First-principles data

When tetragonal AlO6Pb2Ta (P4/mmm) (P4/mmm ordering, 33% unlike pairs) is calculated with DFT (r2SCAN), the volume is 12 Å³ per atom.
We ran PET-OMat-S (machine-learned potential) on Na3Sr3Sb2Bi (P-62m) and found that its volume is 33 Å³ per atom.
We ran OFR2 on RuNi3 (Pm-3m) and found that its volume is 11 Å³ per atom.
When trigonal H2S2Sr (P-3m1) is calculated with DFT (LDA), the volume is 20 Å³ per atom.
We ran r2SCAN+rVV10 on CdGe2ZnO4 (Imm2) and found that its volume is 14 Å³ per atom.
When FeCo3Au3 (Cm) (+3% uniaxial strain along [100]) is calculated with EAM (force field), the volume is 14 Å³ per atom.
We ran DFT (r2SCAN) on orthorhombic KMgRbSnTe4 (I222) and found that its volume is 36 Å³ per atom.
When tetragonal CoNi3Pt4 (I4/mmm) is calculated with PET-OMat-S (machine-learned potential), the volume is 13 Å³ per atom.
We ran PET-OMat-S (machine-learned potential) on monoclinic Hg2MgSeTe3Zn (Pm) and found that its volume is 32 Å³ per atom.
We ran DFT (PBEsol) on trigonal CV2 (P-3m1) and found that its volume is 11 Å³ per atom. As measured, CV2 (Pbcn) has a volume of 10.99 Å³/atom (diffraction).
When tetragonal Au4Ti (I4/m) (uniaxial strain ε = -1.5% along [110]) is calculated with EAM (force field), the volume is 17 Å³ per atom.
We ran DFT (r2SCAN) on orthorhombic GaN3Y2 (Amm2) and found that its volume is 15 Å³ per atom.
We ran DFT (r2SCAN) on rhombohedral As2BaO11Ta2 (R-3m) and found that its volume is 16 Å³ per atom.
When rhombohedral Co7Mo3TiW2 (R3m) is calculated with PET-OMat-S (machine-learned potential), the volume is 13 Å³ per atom.
When triclinic C38H52N2Te2 (P-1) is calculated with rVV10 (remark: doubtful: the cell isn't fully relaxed), the volume is 9 Å³ per atom.
We ran DFT (PBEsol) on trigonal Al2B2NP3 (P3m1) (uniaxial strain ε = +1% along [11-20]) and found that its volume is 13 Å³ per atom.
We ran DFT (r2SCAN) on orthorhombic Co2NiPtTi2W2 (Cmmm) and found that its volume is 13 Å³ per atom.
We ran MACE-MPA-0 (machine-learned potential) on MnCo2Sn (Fm-3m) (+0.5% biaxial strain in the (111) plane) and found that its volume is 14 Å³ per atom. Experimentally, unstrained MnCo2Sn (Fm-3m) has a volume of 13.57 Å³/atom (diffraction).
We ran HSEsol on hexagonal Ir6TiV (P-6m2) (at 5 GPa) and found that its volume is 13 Å³ per atom.
We ran rev-vdW-DF2 on monoclinic GePoTe (P21/m) and found that its volume is 30 Å³ per atom.
When rhombohedral B6LaY2 (R-3m) (+1% (0001) biaxial strain) is calculated with mBEEF, the volume is 13 Å³ per atom.
When monoclinic AuIn5Ni3Sn3 (Cm) is calculated with DFT (r2SCAN), the volume is 21 Å³ per atom.
When Zn3Lu4Ga (P4/mmm) is calculated with DFT (PBEsol), the volume is 20 Å³ per atom.
We ran DFT (PBEsol) on monoclinic Mo3Ru (P21/m) (at 6 GPa) and found that its volume is 15 Å³ per atom.